Simulation summary

Formula	Space group	Case	Method	Remark	Result	lab value
AgCuAl2	P3m1	-	DFT (PBEsol)	-	lattice constant a 2.850 Å; lattice constant c 8.508 Å; density 6.252 g/cm³; mean distance to the nearest neighbour 2.623 Å	-
Li (lithium metal)	Im-3m	under biaxial strain of -0.8% in the (001) plane	DFT (PBEsol)	-	resistivity from phonons at 300 K (in the basal plane) 11.21 μΩ cm; resistivity from phonons at 300 K (along c) 10.77 μΩ cm; electron-phonon coupling constant λ 0.456; electrons' mean free path at 300 K 11.44 nm	unstrained Li (Im-3m): resistivity = 8.55 μΩ cm (DC); unstrained Li (bcc, Im-3m): resistivity = 8.55 μΩ cm (273 K); unstrained Li (phase not stated): electron–phonon coupling constant = 0.25 (point-contact (transport-like) lambda, free-electron model, point-contact spectroscopy)
rock-salt hafnium nitride	Fm-3m	under 5 GPa	DFT (PBE)	-	volume 11.3 Å³ per atom	HfN (Fm-3m) at ambient pressure: volume = 11.53 Å³/atom (diffraction)
Hf4CN3	Pm-3m	-	LAK	-	volume 12.0 Å³ per atom	-
In3W	Fm-3m	-	DFT-LDA	doubtful: it includes the strain energy of another functional's geometry	energy of mixing from W and In in the Im-3m structure 844.8 meV/atom	-
Ta	Im-3m	at 3 GPa	DFT (r2SCAN)	-	electron-phonon coupling constant λ 0.993; electrons' mean free path at 300 K 3.519 nm	Ta (Im-3m) at ambient pressure: electron–phonon coupling constant = 0.69 (empirical, from tunnelling, Tc and specific heat)
delafossite CuRhO2	-	-	DFT (PBEsol)	-	hole mass (harmonic mean over directions) 2.036 m_e	-
CsAu (cesium auride)	Pm-3m	-3.6% axial strain along [001] at fixed cross-section	PBE+D3(BJ)	-	theoretical band gap 0.82 eV	unstrained CsAu (CsCl type, Pm-3m): optical gap = 2.6 eV (298 K)
fluorite cadmium fluoride	Fm-3m	same cell size and shape as CaF2	PET-OMat-S (machine-learned potential)	without LO-TO splitting	highest zone-center phonon 278 cm⁻¹	unstrained CdF2 (Fm-3m): highest zone-centre phonon = 315 cm⁻¹ (300 K, Raman scattering)
WPtGe2	Fm-3m	-	DFT (PBEsol)	-	elastic Debye temperature 312.7 K	-
B2 ScRu	-	-	DFT (PBEsol)	-	lattice constant a 3.169 Å; density 7.619 g/cm³; mean distance to the nearest neighbour 2.744 Å; mean distance from Sc to its 8 nearest neighbours 2.744 Å	a = 3.203 Å (CsCl type), density = 7.4 g/cm³ (B2)
WVC2	Pmm2	-	DFT (r2SCAN)	-	volume 9.8 Å³ per atom	-
gamma-titanium aluminide	-	-	DFT (PBEsol)	-	volume 15.8 Å³ per atom	-
D022 vanadium trialuminide	-	under 12 GPa	DFT (PBEsol)	doubtful	density of states within about 0.2 eV of the Fermi level 0.179 states/eV per atom	-
Rb2HgO2	I4/mmm	-	PET-OMAD-S (machine-learned potential)	-	shear modulus (Hill average) 12.36 GPa; Young's modulus (Hill average) 32.24 GPa; elastic constant C11 35.44 GPa; elastic constant C12 17.22 GPa; elastic constant C13 20.39 GPa; elastic constant C33 75.29 GPa	-
WC-type niobium nitride	-	-	DFT (PBEsol)	-	volume 10.7 Å³ per atom	volume = 10.44 Å³/atom (diffraction)
GaAs (gallium arsenide)	-	-	HSE06@PBE	-	theoretical smallest direct gap 1.249 eV	band gap = 1.35 eV (direct)
VAl2	P6/mmm	-	WC	-	density of states within about 0.2 eV of the Fermi level 0.926 states/eV per atom; mean Fermi velocity 2.411 10⁵ m/s	-
Ti2CSn MAX phase	P63/mmc	-	DFT (PBEsol)	-	phonon-limited resistivity at 300 K 13.4 μΩ cm	-
Mg3InC	Pm-3m	-	DFT (PBEsol)	-	Drude plasma energy (mean over directions) 5.807 eV; resistivity times mean free path, ρλ (mean over directions) 12.81 10⁻¹⁶ Ω m²; Poisson's ratio (Hill average) 0.234; longitudinal speed of sound in a polycrystal 5.694 km/s; transverse speed of sound in a polycrystal 3.354 km/s; elastic Debye temperature 424.7 K	-
wurtzite zinc sulphide	P6_3mc	-	PBEsol on HSE06 bands with spin–orbit coupling	-	electron mobility at 300 K (mean over directions) 457.8 cm²/(V s); electron mobility at 300 K (in the basal plane) 449.7 cm²/(V s); electron mobility at 300 K (along c) 474.1 cm²/(V s); electron mobility at 300 K (in the strained plane, on average) 461.9 cm²/(V s); electron mobility at 300 K (normal to the strained plane) 449.7 cm²/(V s); hole mobility at 300 K (mean over directions) 40.73 cm²/(V s)	ZnS (cubic, F-43m): hole mobility = 0.001 m²/(V s) (298 K); ZnS (phase not stated): electron mobility = 180 cm²/(V s) (300 K, high-purity); ZnS (wurtzite, P63mc): electron mobility = 165 cm²/(V s) (along c, drift mobility); ZnS (α, wurtzite, P63mc): electron mobility = 165 cm²/(V s) (in the basal plane)
RhPtIr2	P4/mmm	-	PET-OMat-S (machine-learned potential)	without LO-TO splitting	highest zone-center phonon 189 cm⁻¹	-
ordered Ga0.5Al0.5N	P4/nmm	-	DFT (PBEsol)	-	hole mass (harmonic mean over directions) 0.689 m_e	-
LiPt3	Pm-3m	-	DFT (PBEsol)	without LO-TO splitting	highest zone-center phonon 386 cm⁻¹	-
TaZr2C2N	P3m1	same cell size and shape as HfZr2C2N	DFT (r2SCAN)	-	density of states within about 0.2 eV of the Fermi level 0.282 states/eV per atom; Drude plasma energy (mean over directions) 4.605 eV; Drude plasma energy (in the basal plane) 4.981 eV; Drude plasma energy (along c) 3.743 eV; resistivity times mean free path, ρλ (mean over directions) 14.12 10⁻¹⁶ Ω m²; resistivity times mean free path, ρλ (in the basal plane) 12.25 10⁻¹⁶ Ω m²	-
hexagonal diamond silicon	P6_3/mmc	+0.75% shear deformation between [1-100] and [11-20]	GW (G0W0@PBE)	-	theoretical band gap 0.81 eV	unstrained Si (4-layer polytype, P63/mmc): band gap = 1.2 eV (optical transmission)
rock-salt ZrN	Fm-3m	+1.2% biaxial strain in the (001) plane	DFT (PBEsol)	-	volume 12.0 Å³ per atom	unstrained ZrN (Fm-3m): volume = 11.99 Å³/atom (diffraction)
SrCaMg4Sb4	C2/m	-	revTPSS	doubtful	electron effective mass 0.30 electron masses	-
CaNi2P2	I4/mmm	on the lattice of YNi2P2	DFT (r2SCAN)	-	density of states within about 0.2 eV of the Fermi level 0.420 states/eV per atom; Drude plasma energy (mean over directions) 4.688 eV; Drude plasma energy (in the basal plane) 4.327 eV; Drude plasma energy (along c) 5.338 eV; resistivity times mean free path, ρλ (mean over directions) 12.25 10⁻¹⁶ Ω m²; resistivity times mean free path, ρλ (in the basal plane) 13.83 10⁻¹⁶ Ω m²	-
K4ZnAs2	R-3m	-	DFT (r2SCAN)	-	volume 36.4 Å³ per atom	volume = 36.67 Å³/atom (293 K, diffraction)
CdPbSe2	P-4m2	-	PET-MAD-S 1.6 (machine-learned potential)	doubtful: the cell is unstable against strain in DFT	elastic constant C11 46.71 GPa; elastic constant C12 30.15 GPa; elastic constant C13 38.00 GPa; elastic constant C33 48.89 GPa; elastic constant C44 -35.54 GPa	-
Ru2RhAl3	P-3m1	-	PET-OMAD-S (machine-learned potential)	-	shear modulus (Hill average) 108.9 GPa; Young's modulus (Hill average) 276.6 GPa; highest zone-centre vibration of the computed cell 334.0 cm⁻¹; energy of mixing from RuAl and RhAl in the Pm-3m structure -30.32 meV/atom; Poisson's ratio (Hill average) 0.270; longitudinal speed of sound in a polycrystal 6.508 km/s	-